DFT results

When rhombohedral BaTiO3 (-1% biaxial strain in the (0001) plane) is calculated with GLLB-SC, the direction-averaged hole mass m_h (harmonic mean) is 1.180 m_e. We ran PET-OMat-S (machine-learned potential) on Ge3Si2 (space group R3m) and found that its volume is 22.3 Å³ per atom. When MnFePtNi (space group Pmmm, no. 47) (-3% uniaxial strain along [100]) is calculated with TPSS, the density of states N(E) averaged over approximately E_F ± 0.2 eV is 0.986 states/eV per atom, the spin polarization near E_F is -54.78 % and the largest atomic spin magnetic moment is 3.428 Bohr magnetons. We ran PET-OMat-S+D3(BJ) (machine-learned potential) on InTe (space group R3m) and found that its bulk modulus is 24 GPa. When InTe (I4/mcm) is measured, the bulk modulus is 28.7 GPa (high-pressure diffraction). When TiNb3Co4 (space group P4/mmm, no. 123) (+2% biaxial strain in the (001) plane) is calculated with DFT (PBE) (remark: doubtful), the ε_⊥ (normal to the (001) plane) is -2.670 %. When AgHV2O6 (space group R3, no. 146) is calculated with PET-MAD-S 1.6 (machine-learned potential) (remark: without LO-TO splitting), the highest phonon wavenumber at q = 0 (without LO–TO splitting) is 1244 1/cm. We ran optB88-vdW on Ru5Co3Al8 (space group Pmmm, no. 47) (+3.38% shear strain between [010] and [001]) and found that its calculated band gap E_g is 0.00 eV. When Mg2CuO3 (space group Immm, no. 71) (-0.8% uniaxial strain along [010]) is calculated with DFT (PBE), the first-shell Mg bond distance (max.) is 2.123 angstrom and the ⟨ε_⊥⟩ is 0.286 %.